Simulation summary

Mo4RuNb3 (P4/mmm, tetragonal) / MACE-MPA-0 (machine-learned potential) (remark: without LO-TO splitting) / maximum zone-center phonon frequency (no LO-TO splitting) 247 cm-1
PbGe2Si5 (I-42m) / HSE06 / calculated lowest direct bandgap 0.896 eV
Ca2SrSSe2 (Immm, orthorhombic), ε_biax = -3.6% in the (001) plane, all other strains zero / PBEsol / ΔE vs. the undeformed cell 28.82 meV per atom / mean in-plane stress σ_∥ (positive = tensile) -5.425 GPa
Sc3RuAg2 (P4/mmm), +2% uniaxial strain along [001], other dimensions held / LAK / calculated E_gap 0.00 eV
AgFeBa2O6 (Fm-3m, cubic) / HSE06 (remark: not the ground state) / highest spin moment of any atom 3.074 μB
B3N2P (I-4m2, tetragonal), -1.5% biaxial strain parallel to (110) / PBEsol (remark: doubtful) / isotropic average of the lattice thermal conductivity tensor at 300 K 230.7 W/(m K) / κ_L (⊥ c, 300 K) 257.0 W/(m K) / Tr(κ_L)/3 at 300 K with zero isotopic mass variance 256.0 W/(m K)
InLa3O (P4/mmm, tetragonal) / vdW-DF-cx / E_form -1.42 eV/atom
SnCu2MgS4 (I-42m, tetragonal) / HSE06 / average volume per atom 20.9 Å³ per atom
zinc-blende cadmium(II) selenide (F-43m, cubic), -1% biaxial strain parallel to (110) / AM05 / average volume per atom 28.4 Å³ per atom [expt.: unstrained CdSe (P63mc): volume = 28.05 Å³/atom (diffraction)]
Be2LiKSb2 (P-3m1, trigonal), using the KLiBe2As2 cell parameters / HSE06 / calculated E_gap 0.00 eV
Zn3CdSSe3 (Cm, monoclinic) / PET-OMat-S (machine-learned potential) / E_form -0.70 eV/atom
Co2YP2 (I4/mmm, tetragonal) / PBEsol (remark: without LO-TO splitting) / maximum zone-center phonon frequency (no LO-TO splitting) 397 cm-1
Al3CoPt2 (P4/mmm, tetragonal), uniaxially strained by -0.75% along [110] / HISS / average volume per atom 13.1 Å³ per atom
rock-salt PbTe (Fm-3m), +2.4% uniaxial strain along [111] / SG4 / softest optical mode frequency at q = 0 (negative if unstable) 43.86 cm-1
BeCsAs (P63/mmc, hexagonal) / PET-MAD-S 1.6 (machine-learned potential) / softest optical mode frequency at q = 0 (negative if unstable) 43.75 cm-1
Cu2GeO3 (Cc, monoclinic) / r2SCAN (remark: without LO-TO splitting) / maximum zone-center phonon frequency (no LO-TO splitting) 785 cm-1